Simulation summary

(100) tetragonal ScZrAl surface (#107), d$_{slab}$ = 11.0 Å by HSE06 → WF 3.46 eV
Ta2Mo (C2/m), (100) surface, 16.0 Å film by N12 → WF 3.64 eV
monoclinic Hf$_2$WTiO$_8$ (#5), S$_\text{O}$ defect (next to 2 Hf and 1 W), 1/24 substitution by HSE06 (remark: doubtful: the cells may differ in a second way, such as a distortion that only some of them made, so their differences needn't come from the stated change) → largest single-site spin moment (m$_{max}$) 1.085 Bohr magnetons
tetragonal TiW$_2$ (#139), Va$_\text{Ti}$ (q = 0) defect, 27-atom simulation cell by r2SCAN → DOS near E$_F$ (about ±0.4 eV) 0.933 states/eV per atom
rhombohedral Ti$_2$Co$_3$Ir$_3$ (#166) by PBEsol → elastic modulus C$_{33}$ 543.2 GPa, elastic modulus C$_{44}$ 125.3 GPa, ν$_{VRH}$ 0.273, v$_L$ (polycrystal) 5.892 km s⁻¹, isotropic aggregate V$_S$ 3.290 km s⁻¹, elastic Debye temperature θ$_D$ 466.7 K
BiSbTe3 (R3m), sheet, 1 layer by PBEsol+D3 → E$_{vac}$ − E$_{VBM}$ 5.15 eV
monoclinic WMo$_4$Se$_{10}$ (#8) by rVV10 → computed E$_g$^dir 1.326 eV [lab value: Mo0.8W0.2Se2 (alloy, P63/mmc): smallest direct gap = 1.55 eV (single crystal, 300 K, A exciton transition energy, exciton binding not added, piezoreflectance)]
trigonal niobium disilicide (#151), Zr$_\text{Nb}$ defect, 1/9 substitution by r2SCAN → ΔE$_{sub}$ 0.13 eV
(10$\bar{1}$0) hexagonal Ta$_2$CoAl$_3$ surface (#194), d$_{slab}$ = 13.2 Å by HSE06 → DOS near E$_F$ (about ±0.2 eV) 0.388 states/eV per atom
monoclinic Ge$_8$Se$_2$TeS$_5$ (#8) by HSE06 (remark: doubtful) → computed bandgap 0.65 eV
CsRbI2Cl12 (R-3m) by TASK → absorption edge at α = 10 μm⁻¹ 3.010 eV, R(589 nm) 13.62 %, real refractive index (589 nm) 2.170, k at 589 nm 0.000, real refractive index (193 nm) 0.016, k at 193 nm 1.348
(100) tetragonal ZrTiAs surface (#139), d$_{slab}$ = 7.5 Å by r2SCAN+SOC (remark: doubtful: it includes the strain energy of another functional's geometry) → specific surface energy 1.98 J m⁻²
tetragonal Sr$_3$Fe$_2$O$_7$ (#139) by PBEsol → DOS near E$_F$ (about ±0.4 eV) 0.261 states/eV per atom, electron spin polarization in an energy window around E$_F$ -41.39 %, largest single-site spin moment (m$_{max}$) 2.495 Bohr magnetons [lab value: ordered moment = 3.58 μB (for Fe, give or take 0.11, the in-plane moment of an elliptical helix, smaller along c, at 10 K, by neutron diffraction, on a single crystal)]
Y5Zr3N8 (R-3m), neutral Y vacancy (site 1 of 3), 32-atom cell, from the pure elements by HSE06 (remark: doubtful: it includes the strain energy of another functional's geometry) → defect formation energy 5.09 eV
monoclinic SrMg$_5$Sn$_2$O (#8) by PBEsol → cell volume per atom 21.2 A^3/atom
cubic BaCa$_3$Pd (#221) by r2SCAN+SOC → DOS near E$_F$ (about ±0.4 eV) 0.848 states/eV per atom
(110) monoclinic La$_2$AuP$_2$O surface (#12), d$_{slab}$ = 8.0 Å by r2SCAN → mean nearest-neighbor separation 2.328 Å, slab thickness d between the centres of the outermost atoms 6.622 Å, shortest interatomic distance d$_{min}$ 2.176 Å
cubic zirconium pyrovanadate (#205), Ir$_\text{V}$ defect, 1/8 substitution by DD-PBE0 (remark: doubtful) → computed largest gap near E$_F$ 2.913 eV [lab value: undoped ZrV2O7 (Pa-3): optical gap = 2.05 eV (ceramic, 298 K, UV-vis absorption)]
In3Se2S2 (C2/m), (010) surface, 7.7 Å film by r2SCAN → specific surface energy 0.24 J m⁻²
SrV2O6 (C2/m), (010) surface, 7.3 Å film by HISS+SOC → E$_{vac}$ − E$_{VBM}$ 7.96 eV
Cd5SSe4 (I-4), (100) surface, 9.5 Å film by HISS → computed E$_g$^dir 2.007 eV
tetragonal Mn$_2$CrCGe (#140) by PBEsol (remark: doubtful) → total magnetic moment per atom 0.34 μ_B/atom
rhombohedral Ba$_3$MoWO$_9$ (#161) by PBEsol → Ba$_3$W$_2$O$_9$–Ba$_3$Mo$_2$O$_9$ mixing energy (R$\bar{3}$c endmembers as reference) -1.025 meV atom⁻¹, harmonic mean of the directional hole effective masses 4.616 mₑ
tetragonal Zr$_3$ZnIn$_2$ (#123), Ag$_\text{In}$ defect, 1/18 substitution by HSE06 → ΔE$_{sub}$ 0.80 eV
tetradymite-type Sb$_2$SeTe$_2$, Si$_\text{Sb}$ defect, 1/14 substitution by HSE06+D3(BJ) (remark: doubtful) → computed largest gap near E$_F$ 0.342 eV, computed energy of the lowest unoccupied state relative to the highest occupied state 0.000 eV [lab value: undoped Sb2SeTe2 (R-3m): band gap = 0.34 eV (296 K, optical transmission)]
scheelite-type CaMoO4 (I41/a), (001) surface, 5.7 Å film by LDA (remark: doubtful: it includes the strain energy of another functional's geometry) → specific surface energy 0.70 J m⁻²
SrAgSi (P63/mmc), neutral Ag vacancy, 24-atom cell, from the pure elements by PBEsol → defect formation energy 1.48 eV
cubic scandium monotelluride (#225) by PET-OMat-S (machine-learned potential) → cell volume per atom 25.6 A^3/atom [lab value: ScTe (P63/mmc): volume = 24.71 Å³/atom (293 K, diffraction)]
rhombohedral La$_4$AuAg$_2$Ga (#166) by PET-OMat-S (machine-learned potential) → cell volume per atom 27.5 A^3/atom
AgCl (R3m) by HSE06 → computed bandgap 2.58 eV [lab value: AgCl (phase not stated): band gap = 3.2 eV (50 K)]
Sr2LaTe3, (11-20) film, about 9 Å thick ({110} on the underlying cubic axes) by r2SCAN → DOS near E$_F$ (about ±0.2 eV) 0.358 states/eV per atom
MgP4 (P-1), Te substituting for P (4-fold site), 1 in 24 by PBEsol → ΔE$_{sub}$ 1.02 eV